First-principles data

compound & space group & system & functional & cell volume per atom [Å³ per atom] & experiment \\
\hline
Pb2HfSnO6 & P4/mmm & - & AM05 & 13.8 & - \\
Ag2HgGeSe2Te2 & P1 & - & PET-OMat-S (machine-learned potential) & 30.3 & - \\
CoIrLu2 & P4/mmm, No. 123 & external pressure of 5 GPa & r2SCAN meta-GGA & 17.6 & - \\
ZnCuRhY3Mg3 & P-6, No. 174 & - & r2SCAN meta-GGA & 21.6 & - \\
Al2MgGeN4 & I-42m, No. 121 & - & PET-MAD-S 1.6 (machine-learned potential) & 11.1 & - \\
1T''-niobium(IV) telluride & - & uniaxial strain ε = +0.75% along [010] & DFT-LDA & 25.3 & unstrained NbTe2 (C2/m): volume = 26.20 Å³/atom (diffraction) \\
TaNi2ScO6 & R3, No. 146 & - & PET-OMat-S (machine-learned potential) & 11.2 & - \\
AlInZn3Se6 & R3, No. 146 & - & HSE06 hybrid DFT & 25.1 & - \\